Calculated properties

rev-vdW-DF2 gives PbZrCO [P3m1] a mean electron effective mass of 0.64 electron masses. DFT (PBEsol) predicts that monoclinic Ni<sub>3</sub>Ag<sub>3</sub>Sn<sub>2</sub> [Pm, no. 6] (uniaxial strain ∥ [100]: +1.6%) has a longest distance from Ni to its first shell of neighbours of 3.049 Å and a mean transverse strain of -0.512 %. PBE+D3(BJ) gives NbW3Se8 [Pmm2] (-2% biaxial strain in the (010) plane) an energy relative to the unstrained cell of 11.93 meV/atom and a mean in-plane stress, positive in tension of -4.832 GPa. HSE06@PBE predicts that SnGe4SeTe4 [Cm] (+2% biaxial strain in the (010) plane, other dimensions held) has a calculated band gap of 0.71 eV. r2SCAN meta-GGA gives monoclinic Sr<sub>3</sub>CoSi<sub>2</sub>O<sub>8</sub> [C2/c, no. 15] a calculated gap between filled and empty bands at the mesh's k-points, which can be wider than the band gap (0 if under 0.1 eV) of 1.57 eV. PET-OMat-S (machine-learned potential) predicts that B1 lanthanum monosulfide (ε<sub>biax</sub> = +1% in the (001) plane) has an energy relative to the unstrained cell of 3.100 meV/atom and a mean in-plane stress, positive in tension of 1.906 GPa. DFT (PBE) gives trigonal CaAl<sub>2</sub>Si<sub>2</sub> [P-3m1, no. 164] (ε<sub>biax</sub> = +1% in the (0001) plane) (remark: without LO-TO splitting) a highest zone-center phonon frequency of 362 cm⁻¹. r2SCAN+D3(BJ) gives rhombohedral MgZnNBr [R3m, no. 160] (at a pressure of 1.5 GPa) a change in volume of -1.817 %. vdW-DF gives tetragonal PbSnO<sub>3</sub> (lead metastannate) [P4mm, no. 99] a lowest optical phonon at the zone centre (negative if imaginary) of -43.98 cm⁻¹. r2SCAN meta-GGA gives rhombohedral ordered AlP<sub>0.6</sub>As<sub>0.4</sub> [R3m, no. 160] (remark: doubtful: it includes the strain energy of another functional's geometry) a formation energy of -0.69 eV per atom. DFT (PBE) gives MgZnF4 [I41/amd] (at 7.5 GPa) (remark: doubtful) a hole mass (harmonic mean over directions) of 2.442 m_e. SevenNet-l3i5 (machine-learned potential) gives HfTi3O8 [C222] a formation energy of -3.16 eV per atom. DFT (PBE) gives monoclinic Au<sub>4</sub>InSb [C2, no. 5] a formation energy of -0.01 eV per atom. DFT (PBE) predicts that rhombohedral Nb<sub>2</sub>MnCoSb<sub>2</sub> [R3m, no. 160] (uniaxial strain ∥ [11-20]: -3%) has a mean transverse strain of 0.985 %. DFT-LDA gives rhombohedral ordered Mg<sub>0.2</sub>Hg<sub>0.2</sub>Zn<sub>0.6</sub>S [R3m, no. 160] a hole mass (harmonic mean over directions) of 0.453 m_e. RPBE gives cubic perovskite yttrium orthoaluminate (remark: doubtful: it includes the strain energy of another functional's geometry) a formation energy of -2.97 eV per atom. Experimentally, YAlO3 (perovskite, Pnma) has a formation enthalpy of -1813.4 kJ/mol (298 K). DFT (PBEsol) predicts that MnFePtNi5 [P4/mmm] (-2% biaxial strain in the (100) plane) has a net magnetic moment of 1.20 μB per atom. rev-vdW-DF2 predicts that rhombohedral TiCr<sub>4</sub>C<sub>5</sub> [R-3m, no. 166] has a density of states within about 0.2 eV of the Fermi level of 0.808 states/eV per atom, a spin polarisation near the Fermi level of 40.13 % and a largest spin moment on one atom of 1.349 μB. DFT (PBE) predicts that rutile rhodium dioxide has a density of states within about 0.2 eV of the Fermi level of 0.604 states/eV per atom. optB88-vdW gives trigonal ordered W<sub>0.5</sub>Mo<sub>0.5</sub>S<sub>0.5</sub>Te<sub>1.5</sub> [P3m1, no. 156] a volume of 24.8 Å³ per atom. SevenNet-l3i5 (machine-learned potential) gives orthorhombic PtCuGe<sub>2</sub> [Pnnm, no. 58] a formation energy of -0.25 eV per atom. rigid-ion Morse (force field) gives SnO2 [Fd-3m] a volume of 29.0 Å³ per atom. Experimentally, SnO2 (P42/mnm) has a volume of 11.92 Å³/atom (diffraction). DFT (PBE) gives InGaPAs [P3m1] (+2.25% uniaxial strain along [0001]) a lowest optical phonon at the zone centre (negative if imaginary) of 55.56 cm⁻¹. SevenNet-l3i5 (machine-learned potential) gives zincblende cadmium(II) sulfide [F-43m, no. 216] (ε<sub>biax</sub> = +3% in the (111) plane) a volume of 27.0 Å³ per atom. Experiment gives unstrained CdS (F-43m) a volume of 24.81 Å³/atom (diffraction). DFT (PBE) gives tetragonal Fe<sub>5</sub>Co<sub>3</sub>Pt<sub>2</sub> [P4/mmm, no. 123] a net magnetic moment of 2.02 μB per atom. DFT (PBEsol) predicts that monoclinic Mn<sub>2</sub>Ni<sub>4</sub>ZnGe [C2/m, no. 12] (uniaxial strain ∥ [001]: -2.4%) has a volume of 11.5 Å³ per atom. PBEsol0 predicts that Mo2Se3Te [P3m1] (+1.6% biaxial strain in the (0001) plane) has a calculated band gap of 1.60 eV. When Mo2Se3Te (alloy, P63/mmc) is measured, the optical gap is 1.42 eV (1 layer, photoluminescence peak). DFT (PBEsol) predicts that hexagonal WP (tungsten phosphide) [P-6m2, no. 187] (at a pressure of 10 GPa) has a calculated band gap of 0.00 eV. In experiments on WP (B31, Pnma) at ambient pressure, the band gap is 0 eV (a metal, no gap). DFT (PBE) predicts that rhombohedral Mg<sub>2</sub>Sn<sub>2</sub>As<sub>3</sub> [R3m, no. 160] ((10-10) biaxial strain, ε<sub>∥</sub> = -3%, ε<sub>⊥</sub> = 0) has a density of states within about 0.2 eV of the Fermi level of 0.307 states/eV per atom, an energy relative to the unstrained cell of 14.15 meV/atom and a mean in-plane stress, positive in tension of -3.470 GPa. PBEsol+U predicts that Ba3PbMn4O12 [P-3m1] (remark: not the ground state) has a largest spin moment on one atom of 2.888 μB. rev-vdW-DF2 predicts that monoclinic ordered MoSe<sub>0.25</sub>Te<sub>1.75</sub> [Pm, no. 6] has a mean distance from the Mo site to its 6 nearest neighbours of 2.708 Å. r2SCAN+D3(BJ) gives tetragonal ordered In<sub>0.25</sub>Ga<sub>0.25</sub>Al<sub>0.5</sub>N [P-42m, no. 111] a volume of 11.8 Å³ per atom.